{"compound": "AlAu2Mg", "space_group": "No. 123", "method": "rMS-RPBEl", "energy of formation [eV/atom]": -0.56}
{"compound": "bismuth thiobromide", "space_group": "No. 156", "experiment": "BiSBr (Pnma): formation enthalpy -168 kJ/mol, or -0.581 eV per atom (give or take 0.02, at 298 K, from decomposition pressures)", "method": "SG4", "remark": "doubtful: it includes the strain energy of another functional's geometry", "energy of formation [eV/atom]": -0.55}
{"compound": "C7Ge4Si", "space_group": "No. 156", "method": "OFR2", "remark": "doubtful: it includes the strain energy of another functional's geometry", "energy of formation [eV/atom]": 0.76}
{"compound": "Pd2PtTeS5", "space_group": "Cm", "method": "HSE06+D3(BJ)", "energy of formation [eV/atom]": -0.41}